First-principles data

formula; symmetry; system; functional; remark; result; observed
Mn-Al compound MnAl; P4/mmm; at a pressure of 10 GPa; PBEsol+DMFT; -; "largest persistent d-electron local moment in the paramagnet 1.769 μ_B; highest instantaneous on-site magnetic moment of the d electrons 2.436 μ_B; quasiparticle mass enhancement 1/Z 3.987"; -
Na₂S₄SbSc; P2/m; -; MS0; doubtful; electron effective mass 0.43 m0; -
CSi₅; Imm2; at a pressure of 6 GPa; GGA-PBEsol; doubtful; resistivity ρ at 300 K 53.3 μΩ-cm; -
CrAu5; Cmmm; -; PBEsol+DMFT; -; "largest persistent d-electron local moment in the paramagnet 4.474 μ_B; highest instantaneous on-site magnetic moment of the d electrons 4.537 μ_B"; -
ordered Sn₀.₅Si₀.₅O₂; I4̄; at a pressure of 10 GPa; rigid-ion Morse (force field); -; volume per atom 12.4 Å³/atom; -
CdCu₂S₃SeSi; Cm; -; AK13; -; directional harmonic mean hole mass ⟨1/m_h*⟩⁻¹ 0.797 m0; -
Nb-Ru compound NbRu; Pmmn; -; TM; -; volume per atom 15.8 Å³/atom; NbRu (P4/mmm): volume = 15.21 Å³/atom (diffraction)
Co-Ru-Au compound CoRuAu₂; I4̄m2; -; HSE12s; -; volume per atom 15.8 Å³/atom; -